Simulation summary

* InSiS3 [P-31m]: HSE06+D3 theoretical E$_{g}$^dir 3.02 eV, bandgap calculated with spin–orbit coupling (SOC) 2.15 eV, calculated density 3.82 g/cm^3, decomposition energy (negative if stable) 4 meV per atom
* monoclinic GaAl$_{2}$N$_{3}$ [Cm]: HSE06 theoretical E$_{g}$^dir 4.71 eV, calculated density 4.28 g/cm^3, decomposition energy (negative if stable) 6 meV per atom; vs experiment: GaAl2N3 (alloy, P63mc): band gap 4.87 eV (film, optical transmittance and reflectance)
* monoclinic ZrS$_{3}$ [P2$_{1}$/m]: HSE06 theoretical E$_{g}$^dir 2.06 eV; vs experiment: smallest direct gap 2.57 eV (ZrSe3 type, single crystal, E perpendicular to b, optical absorption)
* monoclinic BiInS$_{2}$ [P2$_{1}$/c]: HSE06 theoretical E$_{g}$^dir 0.91 eV, calculated density 6.14 g/cm^3, decomposition energy (negative if stable) 195 meV per atom
* monoclinic LaSbO$_{4}$ [P2$_{1}$/c]: HSE06 theoretical E$_{g}$^dir 4.96 eV
* monoclinic MnSbS$_{3}$ [C2/m]: HSE06 theoretical E$_{g}$^dir 1.03 eV, bandgap calculated with spin–orbit coupling (SOC) 0.82 eV
* monoclinic BiSbO$_{4}$ [P2$_{1}$/c]: HSE06 theoretical E$_{g}$^dir 4.28 eV
* monoclinic Ag$_{2}$MgGeS$_{4}$ [Pc]: HSE06 theoretical E$_{g}$^dir 2.57 eV
* Cu3TaTe3S [R3m]: HSE06 theoretical E$_{g}$^dir 2.41 eV, bandgap calculated with spin–orbit coupling (SOC) 1.60 eV
* CaAsP2 [P-1]: HSE06 theoretical E$_{g}$^dir 0.39 eV, bandgap calculated with spin–orbit coupling (SOC) 0.39 eV
* rhombohedral AlAsO$_{3}$ [R$\bar{3}$]: HSE06 theoretical E$_{g}$^dir 5.70 eV
* wolframite-type ScTaO$_{4}$ [P2/c]: HSE06 theoretical E$_{g}$^dir 5.83 eV, bandgap calculated with spin–orbit coupling (SOC) 5.82 eV
* triclinic HgGe$_{2}$O$_{5}$ [P$\bar{1}$]: HSE06 theoretical E$_{g}$^dir 3.04 eV
* orthorhombic Ba$_{3}$Ti$_{2}$O$_{7}$ [Fmm2]: HSE06 theoretical E$_{g}$^dir 4.17 eV, bandgap calculated with spin–orbit coupling (SOC) 3.99 eV, calculated density 6.00 g/cm^3, decomposition energy (negative if stable) 17 meV per atom
* Na2Mn3O7 [P-1]: HSE06 theoretical E$_{g}$^dir 3.52 eV, calculated density 3.93 g/cm^3, decomposition energy (negative if stable) -55 meV per atom
* SrZn2As2 [P-3m1]: HSE06 theoretical E$_{g}$^dir 1.10 eV, calculated density 5.40 g/cm^3, decomposition energy (negative if stable) -96 meV per atom
* tetragonal ZnZrN$_{2}$ [I4$_{1}$/amd]: HSE06 theoretical E$_{g}$^dir 2.55 eV, bandgap calculated with spin–orbit coupling (SOC) 1.79 eV
* AgTa3O8 [P21/c]: HSE06 theoretical E$_{g}$^dir 3.88 eV, bandgap calculated with spin–orbit coupling (SOC) 3.71 eV
* monoclinic KSbCl$_{4}$ [P2/c]: vdW-DF3-opt2 theoretical E$_{g}$^dir 3.34 eV
* KMgBi [P4/nmm]: HSE06 theoretical E$_{g}$^dir 1.05 eV; vs experiment: band gap 0.02 eV (single crystal, 5.2 K, scanning tunnelling spectroscopy)
* triclinic Ca$_{3}$La$_{2}$Ag$_{3}$GaF$_{18}$ [P1], treated as non-magnetic: PBE0 theoretical E$_{g}$^dir 5.37 eV, calculated density 5.07 g/cm^3
* trigonal Li$_{2}$TeCl$_{6}$ [P$\bar{3}$1m]: HSE06 theoretical E$_{g}$^dir 3.43 eV
* monoclinic CaV$_{3}$O$_{8}$ [P2$_{1}$/m]: HSE06 theoretical E$_{g}$^dir 1.94 eV
* monoclinic Rb$_{6}$AlSb$_{3}$ [P2$_{1}$/m]: HSE06 theoretical E$_{g}$^dir 1.05 eV
* orthorhombic InGa$_{3}$N$_{4}$ [Pmn2$_{1}$]: HSE06 theoretical E$_{g}$^dir 2.39 eV; vs experiment: In0.25Ga0.75N (alloy, wurtzite, P63mc): band gap 2.71 eV (film, spectroscopic ellipsometry)
* chalcopyrite CuAlSe$_{2}$: HSE06 theoretical E$_{g}$^dir 2.34 eV, bandgap calculated with spin–orbit coupling (SOC) 2.29 eV; vs experiment: band gap 2.67 eV (direct), band gap 2.67 eV (chalcopyrite)
* CsGaP [C2/m]: HSEsol theoretical E$_{g}$^dir 1.30 eV, bandgap calculated with spin–orbit coupling (SOC) 0.92 eV, calculated density 4.56 g/cm^3
* monoclinic BaSnS$_{2}$ [P2$_{1}$/c]: HSE06 theoretical E$_{g}$^dir 2.55 eV, bandgap calculated with spin–orbit coupling (SOC) 2.36 eV; vs experiment: band gap 2.4 eV (monoclinic)
* orthorhombic CdInSbTe [Pmm2]: HSE06 theoretical E$_{g}$^dir 0.55 eV, bandgap calculated with spin–orbit coupling (SOC) 0.40 eV
* Bi2CdO4 [I41/amd]: HSE06 theoretical E$_{g}$^dir 4.11 eV, bandgap calculated with spin–orbit coupling (SOC) 4.00 eV
* BaSr2MgSi2O8 [P-3m1]: HSE06 theoretical E$_{g}$^dir 6.83 eV, calculated density 4.71 g/cm^3, decomposition energy (negative if stable) -4 meV per atom
* tetragonal NdAsO$_{4}$ [I4$_{1}$/amd]: HSE06 (remark: 4f levels left out) theoretical E$_{g}$^dir 6.11 eV, bandgap calculated with spin–orbit coupling (SOC) 6.11 eV